Computed values

We ran PET-OMat-S (machine-learned potential) on VCrO<sub>3</sub> (space group R3c) (applied [1-100]–[11-20] shear of +4.5%) and found that its strain-induced change in total energy is 5.283 meV atom⁻¹ and its shearing stress is 3.673 GPa.

When InZnAg<sub>6</sub> (space group P4/mmm) (uniaxially strained by -2.4% along [100], zero transverse strain) is calculated with PBE, the D(E) averaged from about 0.2 eV below to about 0.2 eV above E<sub>F</sub> is 0.294 states/eV per atom, the strain-induced change in total energy is 3.848 meV atom⁻¹ and the uniaxial stress (tension positive) is -2.675 GPa.

When WNbGeSi<sub>3</sub> (space group Cm) (under 4 GPa) is calculated with PBEsol, the D(E) averaged from about 0.2 eV below to about 0.2 eV above E<sub>F</sub> is 0.255 states/eV per atom.

When Ni<sub>3</sub>PtSi<sub>4</sub> (space group Pm) (-2.4% isotropic strain within the (001) plane) is calculated with TPSS, the D(E) averaged from about 0.4 eV below to about 0.4 eV above E<sub>F</sub> is 0.298 states/eV per atom.

When ordered AlAs<sub>0.25</sub>P<sub>0.75</sub> (space group P-43m) is calculated with PBE, the frequency of the lowest Γ-point optical mode (negative values denote imaginary frequencies) is 120.5 cm-1 and the relative permittivity ε<sub>r</sub> (electronic contribution, averaged over directions) is 8.456.

When Al<sub>5</sub>GaN<sub>6</sub> (space group P31m) (+2% isotropic strain within the (11-20) plane) is calculated with GW (G₀W₀@PBEsol), the calculated smallest direct gap is 4.878 eV.

We ran PET-OMat-S (machine-learned potential) on Bi<sub>2</sub>Th (space group P4/nmm) and found that its enthalpy of formation is -0.50 eV/atom.

We ran r²SCAN+rVV10 on CsCl-type cesium auride and found that its VRH Poisson's ratio is 0.269, its longitudinal acoustic velocity (polycrystalline average) is 1.987 km s⁻¹, its aggregate shear-wave velocity V<sub>S</sub> is 1.117 km s⁻¹ and its Debye temperature (elastic) is 110.8 K. In the lab, CsAu (Pm-3m) shows a Debye temperature of 72 K (CsCl type, from Moessbauer data, at 1 bar, Au-197 Moessbauer).

We ran r2SCAN on a 2D form of GeSb<sub>2</sub>Te<sub>4</sub> (GST124) and found that its electron effective mass m* is 0.11 m0.

We ran PBEsol on mohite (dicopper tin trisulfide) (-1.2% uniaxial deformation along [010]) and found that its mean atomic volume is 19.5 Å3/atom. Experimentally, unstrained Cu2SnS3 (Cc) has a volume of 20.11 Å³/atom (diffraction).

When hexagonal-diamond Ge (space group P63/mmc) (-0.8% biaxial strain in the (10-10) plane) is calculated with PBEsol, the mean atomic volume is 22.7 Å3/atom. Experiment gives unstrained Ge (Fd-3m) a volume of 22.63 Å³/atom (diffraction).

When ordered Si<sub>0.5</sub>Ge<sub>0.5</sub>O<sub>2</sub> (space group Cmmm) is calculated with PBE (remark: doubtful: it includes the strain energy of another functional's geometry), the enthalpy of formation is -2.03 eV/atom.

We ran PBE on AlGaInSb<sub>3</sub> (space group P3m1) (+2% uniaxial deformation along [1-100]) and found that its mean atomic volume is 32.4 Å3/atom.

We ran rSCAN on Co<sub>2</sub>Zr (space group Fd-3m) and found that its D(E) averaged from about 0.2 eV below to about 0.2 eV above E<sub>F</sub> is 1.207 states/eV per atom.

When AlTi<sub>2</sub>LaO<sub>6</sub> (space group Cm) (cell parameters taken from LaTi<sub>2</sub>SbO<sub>6</sub>) is calculated with r2SCAN, the D(E) averaged from about 0.2 eV below to about 0.2 eV above E<sub>F</sub> is 0.214 states/eV per atom.

We ran HSE06@PBE on Nb<sub>2</sub>TaNa<sub>3</sub>O<sub>9</sub> (space group P-3m1) and found that its calculated smallest direct gap is 3.853 eV.

When GaAl5As6 (space group Cm) is calculated with r2SCAN (remark: doubtful), the electron effective mass m* is 0.33 m0.

When Ru<sub>4</sub>LaGdSi<sub>4</sub> (space group Cmmm) (+1% isotropic strain within the (010) plane) is calculated with PBEsol, the net magnetization is 0.71 μB/atom.

We ran r2SCAN on Pt<sub>2</sub>RuTiSi<sub>8</sub> (space group Cmmm) (under 12 GPa) and found that its D(E) averaged from about 0.4 eV below to about 0.4 eV above E<sub>F</sub> is 0.304 states/eV per atom.

When In2Ga2As3P (space group P3m1) is calculated with PBE, the enthalpy of formation is -0.28 eV/atom.

When low quartz (silica) (-2% isotropic strain within the (0001) plane) is calculated with BKS (force field), the mean atomic volume is 12.3 Å3/atom. In experiments on unstrained SiO2 (P3221), the volume is 12.56 Å³/atom (diffraction).

We ran r2SCAN on ordered Sr<sub>0.5</sub>Ca<sub>0.5</sub>HfO<sub>3</sub> (space group P4/mmm) and found that its calculated smallest direct gap is 4.400 eV.

When Sr<sub>2</sub>AlTaO<sub>6</sub> (strontium aluminum tantalate) (space group P4/mmm) (+0.5% isotropic strain within the (001) plane) is calculated with SCAN, the reciprocal of the direction-averaged inverse hole effective mass is 1.275 m0.

We ran rev-vdW-DF2 on Zr2S3Te (space group Pmn21) and found that its enthalpy of formation is -1.34 eV/atom.